Simulation summary

Crystal & Symmetry & Case & lab value & Functional & Remark & Result \\
\hline
As$_{3}$Ga$_{7}$P$_{4}$ & Cm & neutral arsenic-on-gallium antisite defect (AsGa) (site 7 of 7), 42 atoms per supercell & - & HSE06 hybrid DFT & - & calculated widest gap near the Fermi level 0.728 eV; calculated gap between filled and empty levels 0.728 eV \\
β-GaSe & P63/mmc & Fe substituting for Ga, 1 in 16 & undoped GaSe (P63/mmc): band gap = 2.0 eV & HSE12 & doubtful & calculated widest gap near the Fermi level 0.811 eV \\
tetragonal PbTiO3 & P4mm & Sb substituting for Pb, 1 in 8 & - & DSH & doubtful: the moment doesn't fit the electron count, so bands are partly filled on this k-mesh & calculated widest gap near the Fermi level 2.965 eV; calculated gap between filled and empty levels 0.000 eV; net spin moment of the cell 0.750 μB; largest spin moment on one atom 0.106 μB \\
orthorhombic MgGeN2 & Pna21 & Ir substituting for Ge, 1 in 8 & MgGeN2 (Pna21): band gap = 4.28 eV (film, optical transmittance) & optB88-vdW & - & calculated widest gap near the Fermi level 0.690 eV; calculated gap between filled and empty levels 0.287 eV \\
CdPb$_{2}$SeTe$_{2}$ & P$\bar{3}$m1 & antimony replacing tellurium (SbTe), 1 out of 8 & - & SCAN & - & calculated widest gap near the Fermi level 0.215 eV; calculated gap between filled and empty levels 0.000 eV \\
Br$_{6}$MnRb$_{4}$ & R$\bar{3}$c & neutral rubidium vacancy (VRb) (8-fold site), 44 atoms per supercell & - & HSE06+SOC & - & calculated widest gap near the Fermi level 4.176 eV; calculated gap between filled and empty levels 0.084 eV; net spin moment of the cell 19.02 μB; largest spin moment on one atom 4.564 μB; largest orbital moment on one atom, in size 0.013 μB \\
geikielite (MgTiO3) & R-3 & Ru substituting for Mg, 1 in 8 & undoped MgTiO3 (geikielite, R-3): band gap = 3.7 eV & r2SCAN+D3(BJ) & - & calculated widest gap near the Fermi level 2.241 eV; calculated gap between filled and empty levels 1.282 eV \\
Y3Sc4N7 & R-3m & Ti substituting for Y (site 1 of 2), 1 in 9 & - & SCAN+rVV10 & - & calculated widest gap near the Fermi level 0.301 eV; calculated gap between filled and empty levels 0.000 eV \\
O$_{4}$TiV & Pca2$_{1}$ & - & - & WC & doubtful: the cells may differ in a second way, such as a distortion that only some of them made, so their differences needn't come from the stated change & calculated widest gap near the Fermi level 1.284 eV; calculated gap between filled and empty levels 0.056 eV \\
Cl$_{6}$LaRb$_{3}$ & R$\bar{3}$ & barium replacing lanthanum (BaLa), 1 out of 4 & - & r2SCAN+D3(BJ) & - & calculated widest gap near the Fermi level 5.264 eV; calculated gap between filled and empty levels 0.000 eV \\
BaCaS$_{3}$Zn & Cmcm & neutral sulfur vacancy (VS) (5-fold site), 36 atoms per supercell & - & HSE06 hybrid DFT & - & calculated widest gap near the Fermi level 1.865 eV; calculated gap between filled and empty levels 1.865 eV \\
Ag$_{2}$S$_{5}$Sr$_{2}$Zr & C2/m & neutral silver vacancy (VAg), 30 atoms per supercell & - & mBEEF & - & calculated widest gap near the Fermi level 0.889 eV; calculated gap between filled and empty levels 0.000 eV \\
GaIn$_{6}$N$_{8}$Sc & C2/m & neutral indium vacancy (VIn) (site 1 of 3), 32 atoms per supercell & - & DFT (PBEsol) & - & calculated widest gap near the Fermi level 0.523 eV; calculated gap between filled and empty levels 0.000 eV \\
BiSbSe$_{2}$Te & R3m & titanium replacing antimony (TiSb), 25% Ti-doped & undoped BiSbSe2Te (phase not stated): band gap = 0.3 eV (single crystal, approximate, bulk gap of topological insulator) & HSEsol & doubtful & calculated widest gap near the Fermi level 0.494 eV \\
As$_{2}$Ga$_{6}$P$_{3}$Sb & Cm & neutral gallium vacancy (VGa) (site 1 of 6), 36 atoms per supercell & - & HSE06 hybrid DFT & - & calculated widest gap near the Fermi level 1.122 eV; calculated gap between filled and empty levels 0.000 eV \\
AISe & R$\bar{3}$m & lead replacing silver (PbAg), 1 out of 7 & undoped AgInSe2 (I-42d): band gap = 1.18 eV & HSE06 hybrid DFT & - & calculated widest gap near the Fermi level 0.799 eV; calculated gap between filled and empty levels 0.000 eV \\